Simulation summary

According to revTPSS, lanthanum iron oxide (space group R3m) has a volume of 12 Å^3/atom. When LaFeO3 (Pnma) is measured, the volume is 12.14 Å³/atom (275 K, diffraction). According to PET-OMAD-S (machine-learned potential), ReRu3 (space group P63/mmc) (+0.75% biaxial strain in the (10-10) plane) has a volume of 14 Å^3/atom. At the DFT-r2SCAN level, Ag (space group Im-3m) shows a volume of 17 Å^3/atom. Experiment gives Ag (Fm-3m) a volume of 17.06 Å³/atom (diffraction). At the MEAM (force field) level, NiCu (space group Pmmn) shows a volume of 11 Å^3/atom. At the DFT-PBEsol level, Sc2TaVAl2As2 (space group Pm) (pressure: 6 GPa) shows a volume of 16 Å^3/atom. At the PET-OMat-S (machine-learned potential) level, KBiTi2O6 (space group P4/mmm) shows a volume of 12 Å^3/atom. At the PET-OMat-S (machine-learned potential) level, cubic Ag2O (space group Pn-3m) shows a volume of 19 Å^3/atom. In the lab, it shows a volume of 17.98 Å³/atom (diffraction). According to PET-OMAD-S (machine-learned potential), Pb2ZrNbO6 (space group P4/mmm) (+2.4% uniaxial strain along [100]) has a volume of 14 Å^3/atom. According to DFT-PBEsol, Sn2CSi5 (space group Cmm2) has a volume of 20 Å^3/atom. At the MACE-MPA-0 (machine-learned potential) level, Ge2Si3 (space group R3m) shows a volume of 22 Å^3/atom. According to DFT-PBEsol, Sn3Ge2SiN8 (space group Pm) (-2% (001) biaxial strain) has a volume of 14 Å^3/atom. At the DFT (LDA) level, Hf3Nb3CrN7 (space group Cm) (-1.5% biaxial strain in the (010) plane) shows a volume of 10 Å^3/atom. According to DFT-r2SCAN, Ta3TiSi8 (space group C222) (+1.2% strain applied along the [010] axis) has a volume of 14 Å^3/atom. At the PET-OMat-S (machine-learned potential) level, Sc3Ga2AlN6 (space group Cm) (pressure: 8 GPa) shows a volume of 12 Å^3/atom. At the DFT-PBEsol level, NbMoRuCo (space group Pmmm) (+1% (100) biaxial strain) shows a volume of 14 Å^3/atom. At the SevenNet-0 (machine-learned potential) level, zinc metasilicate (space group R32) (+2.4% strain applied along the [0001] axis) shows a volume of 9 Å^3/atom. Experiment gives unstrained ZnSiO3 (C2/c) a volume of 11.05 Å³/atom (diffraction).